Computed values

B2Ru3Y (P6/mmm, #191), (20-21) slab | r2SCAN+rVV10 | work function Φ 4.01 eV
NiO2Pt (Pmmm, #47), temperature: 300, mass of: Pt, mass: 106.4 | Boltzmann equation in PET-MAD, on a structure that the potential relaxed and DFT didn't, with Pt's mass set to 106.4 | average lattice thermal conductivity at 300 K from the Boltzmann transport equation (machine-learned potential, mass of one element changed) 134.59 W/(m K) | largest principal value of the MLIP-BTE lattice thermal conductivity tensor at 300 K after mass substitution on one element 144.43 W/(m K) | lattice thermal conductivity along the least conductive direction at 300 K (BTE, machine-learned potential, atomic mass of one element changed) 118.35 W/(m K) | κ_lat anisotropy (max/min) at 300 K from the phonon BTE using an ML potential, with mass substitution on one element 1.22 | average κ_L at 300 K without isotope scattering (MLIP, BTE, one element's mass altered) 146.35 W/(m K) | average fractional linewidth Γ/ω at T = 300 K from the ML-potential phonon BTE with a fictitious mass for one atomic species 0.34 %
InO7SbY2 (Imma, #74) | r²SCAN | modulus of elasticity in shear 95 GPa | modulus of elasticity 242 GPa
B4ReRu (P-6m2, #187) | r²SCAN | RMS Fermi velocity v_F,rms 5.47 10⁵ m/s | intraband plasma frequency for a-axis polarisation 3.59 eV | Drude plasma frequency for E ∥ b 3.59 eV | unscreened plasma frequency along c 5.05 eV
TlScSe2 (R-3m), temperature: 300 | derived from AMSET without the carriers' screening of phonons (r2SCAN's bands fitted to HSE06's, with spin-orbit coupling), and from the phonons' Boltzmann equation (r2SCAN+rVV10) | zT_max (n-type, 300 K, calculated κ_lat) 0.14
IrTe3 (P2_1/c, #14), (001) slab | r2SCAN+rVV10 | specific surface energy 0.63 J m-2
wurtzite CdS (P63mc) | r2SCAN+rVV10 | theoretical band gap E_g 1.61 eV [measured: band gap = 2.5 eV]
KO6Sb2Ta (Pa-3, #205), gap: HSE06, wavelength: 193, period: 100, width: 30, height: 150 | Meep, on r2SCAN+U with the gap of HSE06 | wire-grid polarisation extinction ratio for 193 nm light 37.4 dB | wire-grid polarizer transmittance at 193 nm 28 %
BaLaGaTiO6 (F-43m) | r2SCANh | theoretical lowest direct bandgap 4.48 eV | theoretical band gap including spin-orbit coupling 4.42 eV | calculated density 6.71 g/cm3 | E_hull (compound itself excluded from the hull) 38 meV/atom
stibnite Sb2S3 (Pnma) | HSE06, with r2SCAN's spin-orbit correction | theoretical energy gap of the photodiode's absorbing layer 1.76 eV
Ga8Sn3Te17 (P4, #75) | HSE | theoretical band gap E_g 1.07 eV
Al6Ba3Ge2O16 (C2, #5), (110) slab | r²SCAN | specific surface energy 1.25 J m-2
La5Mo4O16 (P1, #1) | r2SCAN+U | net magnetic moment μ 0.12 μB/atom
B2S3 (Cc, #9) | r²SCAN | calculated density 2.74 g/cm3 | E_hull (compound itself excluded from the hull) 85 meV/atom | crystal binding energy relative to isolated atoms 4.64 eV atom⁻¹ [measured: B2S3 (monoclinic, P21/c): density = 1.95 g/cm³ (directly measured density); B2S3 (phase not stated): cohesive energy = 4.4 eV per atom (heats of formation)]
CuO3Se (Pbca, #61) | r2SCAN+U | calculated density 4.91 g/cm3 | E_hull (compound itself excluded from the hull) -7 meV/atom
HfSSe2 (P2_1/m, #11) | r2SCAN+rVV10 | theoretical lowest direct bandgap 0.77 eV